First-principles data

1. molybdomenite (lead selenite): LDA calculated minimum direct energy gap 2.694 eV [experiment: band gap 3.17 eV]
2. Sb4Se3Te3 in Cm, no. 8: HSE06@PBE (remark: doubtful: a single step from semilocal orbitals may not be sound here) calculated minimum direct energy gap 0.197 eV
3. MgZnO2 in P3m1, (11-20) surface, 8.2 Å film: PBEsol calculated minimum direct energy gap 2.113 eV [experiment: MgZnO2 (alloy, P63mc): band gap 4.5 eV (film)]
4. KLi2PS4 in I-42m, no. 121: HSE06@PBE calculated minimum direct energy gap 3.590 eV
5. HfSSe in P-3m1, no. 164: PBE0@PBE calculated minimum direct energy gap 3.166 eV
6. InGaS2 in R3m, sheet, 1 layer: PBE0@PBE calculated minimum direct energy gap 3.686 eV
7. W2MoS4Se2 in Cm, no. 8, two-dimensional crystal, 2L: HSE06@PBE calculated minimum direct energy gap 1.909 eV
8. Al3PAs2 in I-4m2, no. 119, (100)-oriented surface, d_slab = 10.0 Å: PBE calculated minimum direct energy gap 1.161 eV
9. MgS2 in R-3m, (11-20) surface, 3.9 Å film: HSE06 calculated minimum direct energy gap 3.072 eV
10. beta-Ag2Te in P21/c, (001) surface, 15.2 Å film: r2SCAN (remark: doubtful: the gap is so narrow that the bands may be crossed or inverted) calculated minimum direct energy gap 0.041 eV
11. CaCdF4 in R-3m, no. 166, (11-20)-oriented surface, d_slab = 7.6 Å: HSE06@PBE calculated minimum direct energy gap 6.403 eV
12. SnGe in F-43m, (110) surface, 6.5 Å film, hydrogen-capped: r2SCAN calculated minimum direct energy gap 1.530 eV
13. Al2Si2O7 in C2/c, no. 15, (001)-oriented surface, d_slab = 4.4 Å: HSE06@PBE calculated minimum direct energy gap 5.571 eV
14. Hf2ZrTiS8 in C2/m, no. 12, two-dimensional crystal, 2L: LDA calculated minimum direct energy gap 0.423 eV
15. Ge2Si in Pmn21, no. 31, (100)-oriented surface, 3.9-Å-thick slab passivated with hydrogen: rev-vdW-DF2 calculated minimum direct energy gap 2.154 eV
16. WMoS4 in C2/m, no. 12, two-dimensional crystal, 3L: PBE+D3(BJ) calculated minimum direct energy gap 1.568 eV [experiment: bulk Mo0.5W0.5S2 (alloy, 2H, P63/mmc): smallest direct gap 1.94 eV (80 K, reflectance spectroscopy)]
17. HfZrO4 (HZO) in Pmmn, no. 59, (100)-oriented surface, d_slab = 7.1 Å: HSE06@PBE calculated minimum direct energy gap 5.476 eV
18. BaSrHf2O6 in I-42m, (100) surface, 11.6 Å film: PBEsol (remark: doubtful) calculated minimum direct energy gap 3.781 eV
19. thenardite (sodium sulfate) in Fddd, no. 70, (001)-oriented surface, d_slab = 12.5 Å: HSE06@PBE calculated minimum direct energy gap 6.474 eV
20. Sn2SSe in R-3m, no. 166, (11-20)-oriented surface, d_slab = 8.3 Å: HSE06 calculated minimum direct energy gap 1.316 eV
21. CdSnPBi in R3m, (11-20) surface, 4.5 Å film: PBE calculated minimum direct energy gap 0.871 eV
22. Mo4Se7S in R3m, no. 160, two-dimensional crystal, 2L: rev-vdW-DF2 calculated minimum direct energy gap 1.406 eV
23. wurtzite cadmium sulfide, (11-20)-oriented surface, d_slab = 12.4 Å: HSE06@PBE calculated minimum direct energy gap 2.580 eV [experiment: bulk CdS (wurtzite, P63mc): band gap 2.5 eV (bulk)]
24. ZnSb2O6 (zinc antimonate) in P42/mnm, no. 136, (100)-oriented surface, d_slab = 4.7 Å: PBEsol calculated minimum direct energy gap 1.675 eV [experiment: bulk ZnSb2O6 (P42/mnm): band gap 3.31 eV (single crystal, 295 K, UV-vis absorption edge)]
25. GaN, (110) film, about 11 Å thick: PBE0@PBE calculated minimum direct energy gap 3.514 eV
26. Li2GaAlO4 in C2/m, no. 12: HSE06@PBE calculated minimum direct energy gap 6.461 eV
27. γ-indium monoselenide in R3m, no. 160, two-dimensional crystal, 3L: PBE0@PBE calculated minimum direct energy gap 1.952 eV [experiment: bulk InSe (rhombohedral, R3m): smallest direct gap 1.35 eV]
28. Ge2AsP in Cm, no. 8, two-dimensional crystal, 2L: PBE0@PBE calculated minimum direct energy gap 2.134 eV
29. CsTlClI in P4mm, no. 99, (110)-oriented surface, d_slab = 10.5 Å: HSE06@PBE calculated minimum direct energy gap 3.591 eV
30. ZrO2 (zirconia), (001)-oriented slab, roughly 14 Å in thickness, outermost O sites occupied by S: vdW-DF-cx calculated minimum direct energy gap 2.053 eV
31. NaLiCl2 in R-3m, no. 166, (11-20)-oriented surface, d_slab = 9.4 Å: PBEsol calculated minimum direct energy gap 4.659 eV
32. InGaSe2 in P3m1, no. 156, two-dimensional crystal, 3L: r2SCAN calculated minimum direct energy gap 1.226 eV